Compound; Space group; System; Theory; Remark; Calculated band gap [eV]; lab value
KNa2YCl6; R3; -; MN12-SX; -; 6.2; -
Mn2CoS2O4; Cm; -0.8% uniaxial strain along [010]; DFT-LDA; -; 0.0; -
CsTlIn2ICl3; Pm; -; HSE06 hybrid DFT; -; 2.9; -
HfCdN2; P3m1; -; B3PW91; -; 2.6; -
NiCo3Rh8Mo4; Cm; -; HSE06 hybrid DFT; -; 0.0; -
C13H10N4Te5; C2; -; RS-DDH; -; 2.5; -
CsCl-type TiNi; -; at a pressure of 4 GPa; WC; -; 0.0; TiNi (austenite, Pm-3m) at ambient pressure: band gap 0 eV (metallic, no gap)
SnMgS2; I-42d; -; MN15; -; 2.3; -
open-framework Si (Si24); -; -; B3PW91; -; 1.5; band gap 1.35 eV (Si24, quasi-direct)
Pd2PtGe4; R-3m; -; r2SCAN meta-GGA; -; 0.0; -
C6Br6; P21/c; on the lattice of C6I6; optB88-vdW; -; 2.6; -
Pt4Zr2HfGe4; Immm; at a pressure of 6 GPa; HSE06 hybrid DFT; -; 0.0; -
h-BN; -; -2.4% uniaxial deformation along [1-100]; HSE06@PBE; -; 4.9; unstrained BN (hexagonal, P63/mmc): band gap 5.9 eV (direct)
In3PAs2; Pm; 50% unlike-species pairs, Pm ordering; HSE06 hybrid DFT; -; 0.7; In3PAs2 (alloy, F-43m): band gap 0.7 eV (0 K, transmission edge and photoluminescence)
ZrRuCoAl; F-43m; on the lattice of ZrRuCoGa; DFT-LDA; -; 0.0; -
Al6Ga2Ru; P-62m; -; WC; -; 0.0; -
Mg2AgF5; Cmcm; -1% biaxial strain in the (001) plane; r2SCAN meta-GGA; -; 2.8; -
Cr2Se2ClI; Pmm2; biaxially strained by +3% in the (001) plane; HSE06 hybrid DFT; -; 0.9; -
Zr2WSi2; P4/mbm; +2.4% biaxial strain in the (001) plane; HSE06 hybrid DFT; -; 0.0; -
Mn2Ti7; C2/m; biaxially strained by -1.6% in the (001) plane; r2SCAN meta-GGA; -; 0.0; -
SrAu2P2; I4/mmm; -; HSE06 hybrid DFT; -; 0.0; -
V2PdHgS4; P312; -; r2SCAN meta-GGA; -; 0.0; -
AuCa2O2Cl; R-3m; biaxially strained by +1% in the (0001) plane; HSE06 hybrid DFT; doubtful: the k-points may have missed a band edge, or a crossing of bands; 4.1; -
VNbCu2O6; R3; -4.5% uniaxial deformation along [0001]; HSE06 hybrid DFT; -; 1.8; -